First-principles data

When tetragonal KCdSb (space group P4/nmm) (+3% biaxial strain in the (001) plane) is calculated with r2SCAN meta-GGA (remark: without LO-TO splitting), the highest zone-center phonon frequency is 137 cm-1. When CaF2-type CoSi2 is calculated with r2SCAN meta-GGA, the lowest optical phonon at the zone centre (negative if imaginary) is 340.4 cm⁻¹. We ran PBE+D3(BJ) on trigonal ordered WS1.5Se0.5 (space group P3m1) (remark: without LO-TO splitting) and found that its highest zone-center phonon frequency is 430 cm-1. We ran r2SCAN meta-GGA on GaSb and found that its volume is 28.8 Å³/atom. When trigonal ordered In0.5Ga0.5Sb (space group P3m1) (+2% biaxial strain in the (0001) plane, other dimensions held) is calculated with GGA-PBEsol, the energy relative to the unstrained cell is 8.130 meV/atom and the mean in-plane stress, positive in tension is 2.023 GPa. We ran GGA-PBEsol on TiSiC2 (space group P3m1) and found that its formation energy is -0.13 eV/atom. We ran GGA-PBE on TiWMo2S8 (space group P3m1) and found that its density of states within about 0.4 eV of the Fermi level is 0.131 states/eV per atom. When tetragonal LaLuAl2O6 (space group I-42m) is calculated with r2SCAN meta-GGA, the mean electron effective mass is 0.69 m_e. We ran r2SCAN meta-GGA on trigonal ordered ZnS0.5Se0.5 (space group P3m1) (-0.5% biaxial strain in the (0001) plane) and found that its hole mass (harmonic mean over directions) is 0.378 m_e, its energy relative to the unstrained cell is 0.484 meV/atom and its mean in-plane stress, positive in tension is -0.739 GPa. We ran PET-OMat-S (machine-learned potential) on tetragonal YbPd2Pb2 (space group I4/mmm) (remark: doubtful: it relaxed to a cell whose proportions differ from the given one's by over 8%) and found that its formation energy is -0.20 eV/atom. We ran PET-OMat-S (machine-learned potential) on TaNi3Cu3Ga (space group Pmmm) (-2.4% uniaxial strain along [100]) and found that its volume is 12.5 Å³/atom. We ran PBE+D3(BJ) on tetragonal Al3SbAs2 (space group I-4m2) and found that its formation energy is -0.28 eV/atom. When tetragonal ScSi2TaO8 (space group I-4m2) (-0.75% biaxial strain in the (110) plane) is calculated with rSCAN, the calculated band gap is 4.19 eV. When AlBN2 (space group P-4m2) (+2.4% shear strain between [100] and [001]) is calculated with GGA-PBEsol, the mean distance to the nearest neighbour is 1.683 Å, the shortest distance from Al to its first shell of neighbours is 1.834 Å and the longest distance from Al to its first shell of neighbours is 1.851 Å. When Zr3Ge3N8 (space group R3) (+2% biaxial strain in the (0001) plane) is calculated with r2SCAN meta-GGA, the energy relative to the unstrained cell is 4.563 meV/atom and the mean in-plane stress, positive in tension is 2.798 GPa. When In2AlAs2Sb (space group P3m1) (at 3 GPa) is calculated with MACE-MPA-0 (machine-learned potential), the volume is 28.0 Å³/atom. We ran GGA-PBEsol on tetragonal MnFe (space group P4/nmm) (+1.5% biaxial strain in the (001) plane, other dimensions held) and found that its net magnetic moment is 1.51 μB/atom. We ran r2SCAN meta-GGA on NiCoO2 (space group R-3m) (+2.25% biaxial strain in the (0001) plane) and found that its mean Fermi velocity is 3.865 10⁵ m/s, its energy relative to the unstrained cell is 9.787 meV/atom and its mean in-plane stress, positive in tension is 7.414 GPa. We ran GGA-PBEsol on trigonal HgAs2O6 (space group P-31m) (+1.5% biaxial strain in the (0001) plane) and found that its lattice constant a is 4.980 Å, its lattice constant c is 4.936 Å, its density is 6.992 g/cm³, its mean distance to the nearest neighbour is 1.923 Å, its shortest distance from As to its first shell of neighbours is 1.866 Å and its longest distance from As to its first shell of neighbours is 1.866 Å. In the lab, unstrained HgAs2O6 (P-31m) shows a = 4.85, c = 4.985 Å (293 K, diffraction). We ran r2SCAN meta-GGA on Li5Ni2Mn5O12 (space group C2) and found that its largest spin moment on one atom is 4.310 μB. We ran RPBE on hexagonal AlN (space group P63/mmc) (started as NiAs type) and found that its volume is 8.7 Å³/atom. When AlN (P63mc) is measured, the volume is 10.43 Å³/atom (diffraction). When orthorhombic BaPbZr2O6 (space group Pmm2) is calculated with DFT-LDA, the calculated smallest direct gap is 3.514 eV. We ran GGA-PBEsol on L12 Pt3Mn (space group Pm-3m) and found that its density is 18.32 g/cm³, its mean distance to the nearest neighbour is 2.738 Å, its lattice constant a is 3.872 Å and its mean distance from the Pt site to its 12 nearest neighbours is 2.738 Å. As measured, Pt3Mn (Pm-3m) has a = 3.89 Å. When NiPt (space group R-3m) is calculated with DFT-LDA, the volume is 12.7 Å³/atom.